DFT results

FeSi-type PtAl by GGA-PBEsol -> Poisson's ratio ν_H in the Hill approximation 0.324, longitudinal sound velocity v_l (polycrystalline) 4.938 km/s, S-wave velocity of the polycrystalline material 2.518 km/s, Debye temperature from elastic constants 345.1 K
YFe4Ge2 (space group Pnnm) by GGA-PBE -> largest atomic spin magnetic moment 2.260 μ_B; vs observed: ordered moment = 0.63 μB (polycrystal, for Fe, 1.5 K, neutron powder diffraction)
Li2Co3F8 (space group R-3m) by rev-vdW-DF2 -> formation energy from the elements -2.12 eV per atom
WN (tungsten mononitride) (space group I4/mmm), -1.2% biaxial strain in the (001) plane by LDA -> DOS within ~0.2 eV of E_F 0.352 states/eV per atom, elastic strain energy 7.877 meV atom⁻¹, average in-plane normal stress (+ tensile, − compressive) -9.446 GPa
ordered Cs0.5Rb0.5Cl (space group P4/mmm) by RPBE -> m_e* 0.37 m₀
Cd4TeS3 (space group P-43m) by PBE+D3(BJ) -> calculated electronic band gap 0.74 eV
ordered CdSe0.75Te0.25 (space group P3m1) by SevenNet-l3i5 (machine-learned potential) -> formation energy from the elements -0.57 eV per atom
PbTiBr6, sheet by LDA -> unit-cell edge length a 6.882 angstrom, average nearest-neighbor distance 2.542 angstrom, thickness between the outermost atoms 2.935 angstrom, min. Ti–1NN distance 2.489 angstrom, maximum first-shell bond length around titanium 2.489 angstrom
Y2ScInN4 (space group R-3m) by PBE0 -> calculated electronic band gap 2.50 eV
W3NbS8 (space group P-6m2) by GFN1-xTB (tight binding) -> mean atomic volume 16.9 Å3/atom
Ti3Mo3Al2C4 (space group P3m1) by r²SCAN -> unit-cell edge length a 3.031 angstrom, length of lattice vector c 18.67 angstrom, D_calc 5.966 g cm⁻³, average nearest-neighbor distance 2.220 angstrom, min. C–1NN distance 2.072 angstrom, maximum first-shell bond length around carbon 2.220 angstrom
ordered In0.5Al0.5Sb (space group P3m1), +2% uniaxial strain along [11-20], other dimensions held by PET-OMAD-S (machine-learned potential) (remark: without LO-TO splitting) -> highest phonon wavenumber at q = 0 (without LO–TO splitting) 293 cm^-1
PtSe2 (platinum diselenide), sheet by GGA-PBE -> IP 5.73 eV
PbMg3S4 (space group R3m), at 4.5 GPa by GGA-PBEsol -> unit-cell edge length a 3.928 angstrom, length of lattice vector c 41.59 angstrom, D_calc 3.661 g cm⁻³, average nearest-neighbor distance 2.430 angstrom, min. Mg–1NN distance 2.381 angstrom, maximum first-shell bond length around magnesium 2.417 angstrom
Ge2Si (space group P3m1) by HSE -> calculated minimum direct energy gap 1.457 eV
AlB4N3As2 (space group Cm) by r²SCAN -> calculated electronic band gap 0.94 eV
Pd3P2S8 (palladium thiophosphate) (space group P-3m1), +3% uniaxial strain along [1-100], other dimensions held by GLLB-SC -> hole conductivity effective mass (directional harmonic mean) 1.634 m₀
ordered ZnS0.5Se0.5 (space group P-4m2) by LDA (remark: without LO-TO splitting) -> highest phonon wavenumber at q = 0 (without LO–TO splitting) 298 cm^-1
diaboleite (H4Pb2CuO4Cl2) by GGA-PBEsol -> largest atomic spin magnetic moment 0.603 μ_B
CsTlBr3 (space group Pm-3m) by GGA-PBE -> Poisson's ratio ν_H in the Hill approximation 0.346, longitudinal sound velocity v_l (polycrystalline) 2.347 km/s, S-wave velocity of the polycrystalline material 1.138 km/s, Debye temperature from elastic constants 110.8 K
ZnCdSeTe (space group Pmm2), -2% uniaxial strain along [010] by PBE+D4 -> mean atomic volume 28.5 Å3/atom
BaPbSn2O6 (space group P4/mmm), -0.8% uniaxial strain along [110] by GGA-PBEsol -> mean atomic volume 13.7 Å3/atom
Mo3Cr3Si2 (space group R32), -1.5% uniaxial strain along [0001] by GGA-PBE -> mean atomic volume 13.1 Å3/atom
AuSn2 (space group I4/mmm), -3.6% biaxial strain in the (001) plane by revPBE -> calculated electronic band gap 0.00 eV; vs observed: unstrained AuSn2 (Pbca): band gap = 0 eV (a metal, no gap)